DFT results

A sheet of WSeTe was studied in LDA, where its calculated smallest direct gap equals 1.536 eV.
HfSn3S2Se6 in No. 156 (biaxially strained by +0.8% in the (0001) plane) was studied in HSE06@PBE, where its calculated smallest direct gap equals 1.583 eV.
In2GaPAs2 in P3m1 (+3% uniaxial strain along [0001], other dimensions held) was studied in HSEsol, where its calculated smallest direct gap equals 0.367 eV.
Zn3S2Se in No. 156 was studied in PBE+D3(BJ), where its calculated smallest direct gap equals 1.591 eV.
SnO2 in P6222 (at 6 GPa) was studied in PBEsol (remark: doubtful: it relaxed to a cell whose proportions differ from the given one's by over 8%), where its calculated smallest direct gap equals 1.422 eV. When SnO2 (P42/mnm) at ambient pressure is measured, the band gap is 3.6 eV (bulk).
Within LDA, ordered WS1.25Se0.75 in No. 6 (biaxially strained by +3% in the (001) plane) is found to have a calculated smallest direct gap of 1.130 eV.
Within PBE0@PBE, GaAlO3 in No. 161 (biaxially strained by +0.75% in the (10-10) plane) is found to have a calculated smallest direct gap of 6.374 eV. As measured, GaAlO3 (alloy, R-3c) has a band gap of 6.45 eV (film, XPS energy-loss onset).
Sc2AlN3 in I4/mmm (+2.4% biaxial strain in the (110) plane) was studied in GW (G₀W₀@PBE), where its calculated smallest direct gap equals 1.542 eV.
Within PBE, SnO in No. 36 is found to have a calculated smallest direct gap of 1.635 eV. As measured, SnO (P4/nmm) has a smallest direct gap of 2.5 eV.
Zr2SiGeO8 in No. 44 was studied in HSE03, where its calculated smallest direct gap equals 3.859 eV.
Within HSE06+D3(BJ), Li2O in Fm-3m (+3.6% biaxial strain in the (110) plane, other dimensions held) is found to have a calculated smallest direct gap of 6.488 eV.
Within PBEsol, ordered Ge0.5Si2.5N4 in No. 6 ([001] axis strained uniaxially by -1.2%) is found to have a calculated smallest direct gap of 4.166 eV.